DFT results

Ag2BiScSe4 (space group No. 38) was studied in WC, where its volume equals 27.0 Å³/atom.

TiMnPtTl (space group No. 216) was studied in GGA-PBEsol (remark: doubtful), where its volume equals 16.1 Å³/atom.

Ni2In-type dicobalt germanide was studied in r²SCAN, where its volume equals 11.2 Å³/atom.

MnFe2Co (space group No. 139) was studied in SevenNet-l3i5 (machine-learned potential), where its volume equals 11.2 Å³/atom.

Ca5Ga2As4 (space group No. 64) was studied in PET-OMat-S (machine-learned potential), where its volume equals 29.9 Å³/atom.

Within r²SCAN, Fe5Co6In (space group No. 71) (-1.6% biaxial strain parallel to (001)) is found to have a volume of 11.8 Å³/atom.

Within r²SCAN, Zr6PdBi2 (space group P-62m) is found to have a volume of 22.8 Å³/atom.

Within DFT-LDA, CaPbTe2 (space group P4/mmm) is found to have a volume of 31.4 Å³/atom.

ordered Ga0.2Al0.8N (space group No. 87) (-1.5% uniaxial deformation along [100]) was studied in HSE, where its volume equals 8.4 Å³/atom.

C6Br6 (space group No. 14) was studied in HSE06+D3(BJ), where its volume equals 21.6 Å³/atom.

Within GGA-PBEsol, rhombohedral perovskite lanthanum cobaltate (+1% biaxial strain parallel to (0001)) is found to have a volume of 10.9 Å³/atom. Measurements on unstrained LaCoO3 (Pm-3m) find a volume of 11.15 Å³/atom (diffraction).

Within MACE-MPA-0 (machine-learned potential), LaAlSe2 (space group No. 8) is found to have a volume of 25.5 Å³/atom.

NbRh5 (space group No. 65) (-1.6% biaxial strain parallel to (010)) was studied in MACE-MPA-0 (machine-learned potential), where its volume equals 14.5 Å³/atom.

Cd2SeTe (space group P-4m2) was studied in DFT-LDA, where its volume equals 30.4 Å³/atom.

Within MS-PBEl, Ti2InN MAX phase (-1.5% biaxial strain parallel to (0001)) is found to have a volume of 14.1 Å³/atom.

Ba2LaSbO6 (space group No. 225) was studied in MACE-MPA-0 (machine-learned potential), where its volume equals 16.7 Å³/atom.

Li3NpS4 (space group No. 47) was studied in GGA-PBEsol, where its volume equals 18.3 Å³/atom.

Ge2H7N3O2 (space group P-1) was studied in rVV10, where its volume equals 10.8 Å³/atom.

GeSi5 (space group No. 164) was studied in CHGNet 0.3.0 (machine-learned potential), where its volume equals 20.9 Å³/atom.

Within HSE, Li2InAsI6 (space group No. 148) is found to have a volume of 37.6 Å³/atom.

Na2Hg2CaBi2 (space group No. 166) (-1% biaxial strain parallel to (0001)) was studied in r²SCAN, where its volume equals 29.7 Å³/atom.

Within CHGNet 0.3.0 (machine-learned potential), InHfTi2N4 (space group No. 10) is found to have a volume of 11.0 Å³/atom.

Within r²SCAN, B2 PdAl (space group No. 221) is found to have a volume of 14.2 Å³/atom.

Within r²SCAN, In5AlN4P2 (space group P3m1) (+2% uniaxial strain along [11-20]) is found to have a volume of 17.8 Å³/atom.

Within EAM (force field), ZrPd8 (space group No. 139) is found to have a volume of 15.7 Å³/atom.

Within GGA-PBEsol, Zr3MoRu2Si3 (space group Amm2) is found to have a volume of 15.8 Å³/atom.

In2HgTe2 (space group P21/m) was studied in r²SCAN (remark: doubtful: this method may have relaxed the cell to another structure than the given one), where its volume equals 31.1 Å³/atom.

C4N5S3 (space group No. 2) (at 1 GPa) was studied in rVV10, where its volume equals 12.9 Å³/atom. As measured, C4N5S3 (P-1) at ambient pressure has a volume of 13.91 Å³/atom (293 K, diffraction).

Within HSE, LiFeBr2I2 (space group No. 5) is found to have a volume of 39.4 Å³/atom.

Within r2SCAN+SOC, NbMo (space group No. 12) is found to have a volume of 16.7 Å³/atom.

Within PET-OMat-S (machine-learned potential), Ti2WAl2 (space group No. 12) (+1.2% biaxial strain parallel to (001)) is found to have a volume of 16.4 Å³/atom.

Within optB88-vdW, SiP4Se7 (space group No. 164) is found to have a volume of 21.7 Å³/atom.